LiYCu2P2 (P-3m1) / r²SCAN / volume: 15.0 Å3/atom
ordered Hf0.25Zr0.75C (Pm-3m) / r²SCAN / volume: 12.9 Å3/atom
Cs2AgTaS4 (Fddd) / r2SCAN+rVV10 / volume: 31.8 Å3/atom [experiment: volume = 32.40 Å³/atom (diffraction)]
SrAl2Ge2O8 (P-3) / r²SCAN / volume: 14.6 Å3/atom